First-principles data

| crystal | symmetry | system | method | remark | result | expt. |
|---|---|---|---|---|---|---|
| V2SeTe | P-6m2 | - | PBEsol | not the ground state | net magnetic moment 1.01 μB per atom | - |
| rhombohedral ordered Si0.5Ge0.5 | R-3m | uniaxial strain ∥ [11-20]: +1% | PBEsol | - | theoretical band gap 0.24 eV | Si0.5Ge0.5 (alloy, amorphous): optical gap 1.43 eV (film, hydrogenated a-Si,Ge:H, about 50 at.% Ge, magnetron sputtered, Tauc plot) |
| monoclinic ScGa2AlO6 | Cm | - | PBEsol | - | volume 10.9 Å³ per atom | - |
| Ba2YNbO6 | Fm-3m | -4.5% uniaxial strain along [111] | PBEsol | doubtful | hole mass (harmonic mean over directions) 1.351 m_e | - |
| tetragonal GeBiSbS4 | I-4m2 | - | PBEsol | - | density 5.412 g/cm³; mean distance to the nearest neighbour 2.679 Å; lattice constant a 5.482 Å; lattice constant c 10.86 Å; mean distance from the S site to its first shell of neighbours 2.731 Å | - |
| tetragonal Ni3Ag3Sn2 | P4mm | 10 GPa | PBE | - | density of states within about 0.2 eV of the Fermi level 0.435 states/eV per atom | - |
| hexagonal La2O2S | P-3m1 | +1.2% biaxial strain in the (10-10) plane | PBEsol | doubtful | mean electron effective mass 0.95 electron masses | - |
| C | R-3 | - | r²SCAN | - | static dielectric constant 7.2 | C (diamond, Fd-3m): static permittivity 5.68 (at 1 GHz) |
| hexagonal ordered TiSi0.5Ge0.5 | P-6m2 | -2.4% (0001) biaxial strain | LDA | - | mean Fermi velocity 2.629 10⁵ m/s; mean in-plane stress, positive in tension -1.619 GPa | - |
| rhombohedral MgNiFe4O8 | R3m | -2.4% biaxial strain in (0001), no Poisson relaxation | r²SCAN | not the ground state | mean distance to the nearest neighbour 1.922 Å; shortest distance from O to its first shell of neighbours 1.881 Å; longest distance from O to its first shell of neighbours 2.044 Å | - |
| willemite-II Si3N4 | I-43d | - | PBE | - | volume 9.8 Å³ per atom | Si3N4 (P63/m): volume 10.40 Å³/atom (295 K, diffraction) |
| Ba3IrMn2O9 | R3m | -4.5% biaxial strain in the (0001) plane, other dimensions held | RPBE | - | net magnetic moment 0.05 μB per atom | - |